We ran GGA-PBEsol on V3B4 (space group Immm) (-2% axial strain in the [100] direction) and found that its volume is 8 Å3/atom. In the lab, unstrained V3B4 (Immm) shows a volume of 8.52 Å³/atom (diffraction).
When MgYScHfO6 (space group R3) is calculated with vdW-DF2, the electron effective mass m* is 1.41 m_0.
We ran r²SCAN on Sc2Au4ZnGa (space group P4/mmm) (in the unit cell of Sc2Rh4ZnGa) and found that its near-Fermi-level density of states (DOS, window half-width ≈ 0.2 eV) is 0.394 states/eV per atom.
When Cd3Hg3Se5Te (space group P3m1) is calculated with HISS, the computed E_g is 0.3 eV.
When NaSnCl3 (space group Cmc21) is calculated with r2SCAN+rVV10, the calculated density is 3.012 g/cm³, the mean nearest-neighbour (NN) spacing is 2.707 Å, the cell length a is 4.136 Å, the b-axis lattice constant is 19.06 Å, the lattice constant c is 6.939 Å and the average first-shell bond length around the Cl site is 2.870 Å.
When Mg2EuAs2 (space group P-3m1) (-1% (0001) biaxial strain) is calculated with GGA-PBEsol, the magnetization M is 1.4 μ_B/atom.
We ran r²SCAN on GaAl2N3 (space group C222) and found that its transverse elastic wave velocity in the polycrystal is 5.407 km/s and its Debye temperature derived from elastic moduli is 809.9 K.
When B2NP (space group P-4m2) (+0.8% (001) biaxial strain) is calculated with PET-OMat-S (machine-learned potential), the strain energy per atom is 1.701 meV atom⁻¹ and the direction-averaged in-plane stress σ_ip (positive for tension) is 3.887 GPa.
When NiRhCo8 (space group P4/m) is calculated with HSE, the computed E_g is 0.0 eV.
When Sn7C3 (space group Imm2) is calculated with r²SCAN, the E_form is 0.7 eV per atom.
When PbSn3Se2S2 (space group Cmmm) is calculated with SOGGA11, the Debye temperature derived from elastic moduli is 246.4 K.
We ran HISS on NiGa (space group Cmcm) and found that its near-Fermi-level density of states (DOS, window half-width ≈ 0.2 eV) is 0.219 states/eV per atom and its mean Fermi velocity ⟨v_F⟩ is 10.82 10⁵ m/s.
When GaN (space group P42/mnm) is calculated with r²SCAN (remark: without LO-TO splitting), the highest Γ-point phonon frequency is 752 cm^-1. As measured, GaN (F-43m) has a highest zone-centre phonon of 552 cm⁻¹.
When HfIr2In (space group Fm-3m) is calculated with LDA, the computed E_g is 0.0 eV.
We ran r²SCAN on Ba8Si3GeO16 (space group Pm) and found that its E_form is -3.1 eV per atom.
When HfWZr2C4 (space group Pmmm) is calculated with r2SCAN+SOC, the E_form is -0.8 eV per atom.
We ran GGA-PBEsol on Ti2Mn2Ru (space group R-3m) and found that its volume is 13 Å3/atom.
We ran PET-OMAD-S+D3(BJ) (machine-learned potential) on La3YS6 (space group P3m1) and found that its E_form is -2.1 eV per atom.
We ran GGA-PBEsol on Nb2Os (space group P-3m1) and found that its compression modulus is 258 GPa.
We ran r²SCAN on Sn3Si5 (space group I-42m) and found that its computed minimum direct band gap is 0.857 eV.
When monoclinic Cu2GeS3 (-1.5% (001) biaxial strain) is calculated with GGA-PBEsol, the wavenumber of the lowest-lying optical phonon at the Brillouin zone centre (negative if imaginary) is 66.73 cm^-1.
We ran r²SCAN on Ti2TaZrN4 (space group I4/mmm) (in the unit cell of Ti2TaNbN4) and found that its near-Fermi-level density of states (DOS, window half-width ≈ 0.2 eV) is 0.403 states/eV per atom.
We ran HISS on Al4N3P (space group Pm) and found that its compression modulus is 170 GPa.
When In4Al3As2Sb5 (space group R3m) (+3% axial strain in the [0001] direction) is calculated with r²SCAN, the volume is 31 Å3/atom.